At the TPSSh level, tetragonal TiSiC2 (#115) shows a calculated minimum direct energy gap of 1.229 eV.

At the DFT (LDA) level, MgSnCu4 (F-43m) shows a formation energy from the elements of -0.15 eV per atom.

At the PET-OMAD-S (machine-learned potential) level, tetragonal MgV2Ga4 (#139) shows a shear modulus (VRH average) of 57.91 GPa, a VRH-averaged elastic modulus E of 148.2 GPa, an elastic tensor component C11 of 158.0 GPa, an elastic tensor component C12 of 104.4 GPa, an elastic tensor component C13 of 70.82 GPa and an elastic tensor component C33 of 200.1 GPa.

According to hybrid DFT (HSE06), orthorhombic AlB2PAs2 (#44) has a calculated minimum direct energy gap of 2.084 eV.

According to DFT-PBEsol, tetragonal TaVGe (#139) has a formation energy from the elements of -0.41 eV per atom.

At the hybrid DFT (HSE06) level, zircon-type LuVO4 (I41/amd) shows a calculated minimum direct energy gap of 4.481 eV. Measurements on LuVO4 (I41/amd) find an optical gap of 3.76 eV (at an unstated temperature, by optical absorption, on a single crystal).

At the r2SCAN+SOC level, HfNbN2 (P-3m1) (2 + 2 superlattice) shows a N(E) within ~0.4 eV of EF of 0.242 states/eV per atom.

According to MACE-MPA-0+D3(BJ) (machine-learned potential), monoclinic Hg3As2I2 (#12) (at 2 GPa) (remark: without LO-TO splitting) has a highest-frequency Γ mode without LO–TO splitting of 210 cm^-1.

At the BLYP+SOC level, L12 TiCo3 (#221) (-1.2% biaxial strain in the (110) plane) shows a N(E) within ~0.2 eV of EF of 1.308 states/eV per atom, a largest atomic spin magnetic moment of 0.993 Bohr magnetons and a largest single-atom μ_orb (magnitude) of 0.053 Bohr magnetons.

According to DFT (LDA), tetragonal MgSnP2 (#122) has a formation energy from the elements of -0.30 eV per atom.

According to DFT (r2SCAN), monoclinic Cs2CaCd2S4 (#12) (-1.2% uniaxial strain along [100]) (remark: without LO-TO splitting) has a highest-frequency Γ mode without LO–TO splitting of 298 cm^-1.

According to GFN1-xTB (tight binding), monoclinic TiZr2S2Se4 (#12) (+1.5% biaxial strain in the (010) plane) (remark: doubtful: it relaxed to a cell whose proportions differ from the given one's by over 8%; without LO-TO splitting) has a highest-frequency Γ mode without LO–TO splitting of 288 cm^-1.

At the DFT (r2SCAN) level, cubic TaAlCu4 (#216) shows a volume per atom of 13.1 Å³ per atom.

According to PET-MAD-S 1.6 (machine-learned potential), orthorhombic ordered Ga0.6In0.4As0.8Sb0.2 (#44) has a formation energy from the elements of -0.35 eV per atom.

According to AM05, wurtzite GaN (P63mc) (+2% biaxial strain in the (10-10) plane) has a calculated minimum direct energy gap of 1.620 eV. Measurements on unstrained GaN (P63mc) find a band gap of 3.34 eV.

According to DFT-PBEsol, cubic NbFe2In (#225) (-1% biaxial strain in the (110) plane) (remark: without LO-TO splitting) has a highest-frequency Γ mode without LO–TO splitting of 264 cm^-1.